Calculated properties

compound, symmetry, case, functional, remark, result, expt.
La, -, "thin film exposing the (0001) face, about 9 Å thick, with Ca for the outermost La", LDA (VWN), "doubtful: the average over energy may be far from the value at the Fermi level itself, and can even change the other way", density of states within about 0.2 eV of the Fermi level 2.454 states/eV per atom, -
monoclinic Al5As2GaSb4, Pm, -, PET-MAD-S 1.6 (machine-learned potential), -, shear modulus (Hill average) 31.80 GPa; Young's modulus (Hill average) 80.06 GPa; highest zone-centre vibration of the computed cell 355.6 cm⁻¹; energy of mixing from GaAl5As6 and GaAl5Sb6 in the Pmm2 structure 18.18 meV/atom; Poisson's ratio (Hill average) 0.259; Vickers hardness (empirical estimate) 4.801 GPa, -
monoclinic HfS5SeSn2, Cm, -, LDA, doubtful: the gap is so narrow that the bands may be inverted, mean electron mass 0.85 m_e, -
CoFe, -, "thin film exposing the (001) face, about 8 Å thick ({110} on the underlying cubic axes)", revPBE, -, net moment 2.2 μB/atom, -
tetragonal MoO12Re3, P4/mmm, "Cl-for-O substitution (site 4 of 4), 1 in 24", r²SCAN, -, lattice constant a 5.307 Å; lattice constant c 7.466 Å; mean distance from the doped site to its 2 nearest neighbours 2.331 Å; change in volume per atom -0.804 %, -
perovskite RbMnF3, Pm-3m, "neutral H interstitial, 30-atom cell", PBE, -, calculated widest gap near the Fermi level 1.098 eV; calculated gap between filled and empty levels 1.098 eV, -
romarchite (OSn), -, "2D form, 4 layers", rev-vdW-DF2, -, ionization energy 4.4 eV, "OSn (P4/nmm): ionisation energy 4.65 eV (film, p-type, measured in air, photoelectron spectroscopy in air)"
monoclinic NbO8TaY2, C2, "Ba-for-Y substitution (site 2 of 2), 1 in 4", PBE, doubtful, net spin moment of the cell 0.998 μB, -
MoSiC2, P-4m2, -, LDA, -, density of states within about 0.4 eV of the Fermi level 0.633 states/eV per atom, -
rhombohedral CGeSi2, R3m, -, r²SCAN, doubtful: it includes the strain energy of another functional's geometry, energy of formation 0.3 eV/atom, -
rhombohedral AlIn3P2Sb2, R3m, "neutral In on the P site (next to 3 Al and 1 In), 32-atom cell, from the pure elements", PBEsol, doubtful, defect formation energy 1.8 eV, -
HfCoSi, F-43m, "(110) surface, 6.1 Å film", PBE, -, mean distance to the nearest neighbour 2.366 Å; distance between the film's outermost nuclei 4.087 Å; shortest distance between two atoms 2.336 Å, -
TiWO5, Pmn21, "(100) surface, 9.5 Å film", r²SCAN, -, calculated band gap 1.5 eV, -
orthorhombic O5Ta2, Pmmn, -, HSE06@PBE, -, calculated smallest direct gap 4.699 eV, "O5Ta2 (Amm2): band gap 4.0 eV (powder, diffuse reflectance)"
orthorhombic Mo2Si8TaW (0 1 0) surface, Cmm2, 3.9 Å film, PBEsol, -, work function 4.5 eV, -
GaIn2B5N8, Pm, -, PBEsol, -, energy of formation -0.4 eV/atom, -